Q: What does r²SCAN+SOC give for neutral V$_\text{Ru}$ in Hf$_{2}$Ru$_{6}$C in Fm$\bar{3}$m, No. 225 (36-atom host supercell, chemical potentials taken from the elemental phases)?
A: The E$_{f}$ is 1.98 eV.

Q: What does DFT (PBEsol) give for N$_\text{O}$ in Ba$_{2}$TiSnO$_{6}$ in Fm$\bar{3}$m, No. 225 (substitution level 1/24)?
A: The total spin magnetic moment of the cell is 1 μB and the maximum spin magnetic moment on a single atom is 0.553 μB.

Q: What does HSE06 hybrid DFT give for Be4Sn4P4Bi3Sb in P1?
A: The cell volume per atom is 24.2 Å³/atom.

Q: What does rev-vdW-DF2 give for NbSn$_{2}$S$_{4}$Se$_{2}$ in C2/m, No. 12 (remark: doubtful: it includes the strain energy of another functional's geometry)?
A: The enthalpy of formation is -0.55 eV per atom.

Task: estimate the HSE06 hybrid DFT result for an isolated sheet of ordered GeS$_{0.25}$Se$_{0.5}$Te$_{0.25}$ in Pm, No. 6 (3-layer slab) (remark: doubtful).
Answer: CBM depth below vacuum 3.34 eV

When SrTiO3 (Pm-3m) is measured, the shear modulus is 115 GPa, the Young's modulus is 285 GPa, the C11 is 322 GPa (cubic perovskite, resonant ultrasound spectroscopy), the C12 is 102 GPa (cubic perovskite, single crystal, 300 K, resonant ultrasound spectroscopy), the C44 is 125 GPa (cubic perovskite, resonant ultrasound spectroscopy) and the Poisson's ratio is 0.236.
Task: estimate the MACE-MPA-0+D3(BJ) (machine-learned potential) result for cubic SrTiO3 in Pm-3m.
Answer: shear modulus (VRH average) 113.3 GPa, Young's modulus (Voigt–Reuss–Hill average) 281.0 GPa, elastic constant C$_{11}$ 332.6 GPa, elastic constant C$_{12}$ 103.6 GPa, elastic constant C$_{44}$ 112.6 GPa and Poisson's ratio (Voigt–Reuss–Hill average) 0.240

Q: What does r2SCAN meta-GGA give for P$_\text{O}$ (4-fold site) in Sr$_{3}$Sc$_{2}$O$_{5}$Te in P4/mmm, No. 123 (5% P substitution)?
A: The total spin magnetic moment of the cell is 1 μB and the maximum spin magnetic moment on a single atom is 0.228 μB.

Q: What does DFT-LDA give for the (11-20) surface of GePbC in P-3m1 (3.9 Å film) (remark: doubtful)?
A: The DOS within ~0.2 eV of E$_{F}$ is 0.219 states/eV per atom.

Q: What does r2SCAN meta-GGA give for PdNiAu$_{2}$Sn$_{6}$ in P2$_{1}$/c, No. 14?
A: The DOS within ~0.4 eV of E$_{F}$ is 0.388 states/eV per atom.

Q: What does HISS give for an isolated sheet of CrS$_{2}$ in R3m, No. 160 (number of layers: 1)?
A: The average electron effective mass is 0.49 m₀.

Task: estimate the DFT (PBEsol) result for a (11$\bar{2}$0) slab of K$_{2}$CuCoH$_{6}$ in P$\bar{3}$m1, No. 164 (8.3 Å thick).
Answer: surface formation energy 0.41 J m-2

Q: What does HSE06 hybrid DFT give for a (100) slab of Pb$_{3}$Sn$_{2}$SeTe$_{4}$ in Imm2, No. 44 (8.9 Å thick)?
A: The CBM depth below vacuum is 3.73 eV.

Q: What does r²SCAN+D4 give for the (110) surface of ZnSiSb2 in I-42d (10.7 Å film)?
A: The CBM depth below vacuum is 4.51 eV.

Q: What does HSE06 hybrid DFT give for a (10$\bar{1}$0) slab of Sc$_{6}$Sn$_{2}$Si in P$\bar{6}$2m, No. 189 (6.6 Å thick)?
A: The electron work function is 3.61 eV.

Task: estimate the DFT-LDA result for the (101) surface of Ti2Ni2Ga in P4/mbm (9.6 Å film).
Answer: electron work function 3.71 eV

Task: estimate the optB88-vdW result for Sc$_{8}$B$_{15}$C in P$\bar{6}$m2, No. 187.
Answer: DOS within ~0.4 eV of E$_{F}$ 0.295 states/eV per atom

Q: What does MACE-MPA-0 (machine-learned potential) give for Sc$_{6}$Sn$_{2}$O in Fm$\bar{3}$m, No. 225?
A: The polycrystalline longitudinal sound velocity is 5.327 km s⁻¹, the v$_{t}$ (polycrystal) is 2.864 km s⁻¹ and the θ$_{D}$ from elastic constants is 348.3 K.

Q: What does r²SCAN+SOC give for neutral V$_\text{Ti}$ in Ti$_{2}$Pt$_{2}$Pd in P4/mbm, No. 127 (30-atom supercell)?
A: The DOS within ~0.4 eV of E$_{F}$ is 0.659 states/eV per atom.

Q: What does OFR2 give for Re substituting for Ti in rock-salt TiN in Fm-3m (1 in 16)?
A: The DOS within ~0.4 eV of E$_{F}$ is 0.441 states/eV per atom.

Q: What does PET-MAD-S 1.6 (machine-learned potential) give for a (100) slab of Nb$_{2}$Cu in I4/mcm, No. 140 (12.5 Å thick)?
A: The surface formation energy is 2.32 J m-2.

Task: estimate the PBEsol+DMFT result for a (001) slab of orthorhombic perovskite ScCrO$_{3}$ (5.0 Å thick) (remark: not the ground state).
Answer: largest local d moment surviving at long times in the paramagnet 2.856 μB and largest equal-time local magnetic moment of any d shell 3.009 μB

Task: estimate the r2SCAN meta-GGA result for the (10-10) surface of Zr6AlAs2 in P-62m (19.0 Å film).
Answer: electron work function 3.46 eV

Task: estimate the DFT (PBEsol) result for AgCdInSe3 in Cm.
Answer: shear modulus (VRH average) 14.30 GPa, Young's modulus (Voigt–Reuss–Hill average) 39.35 GPa, Poisson's ratio (Voigt–Reuss–Hill average) 0.376, polycrystalline longitudinal sound velocity 3.540 km s⁻¹, v$_{t}$ (polycrystal) 1.579 km s⁻¹ and θ$_{D}$ from elastic constants 175.5 K

Q: What does r²SCAN+rVV10 give for Mn$_\text{Co}$ in ZrCo$_{4}$Pd in F$\bar{4}$3m, No. 216 (substitution level 1/16)?
A: The DOS within ~0.4 eV of E$_{F}$ is 0.869 states/eV per atom, the spin polarization near the Fermi level is -59.68 %, the total spin magnetic moment of the cell is 26.45 μB and the maximum spin magnetic moment on a single atom is 3.306 μB.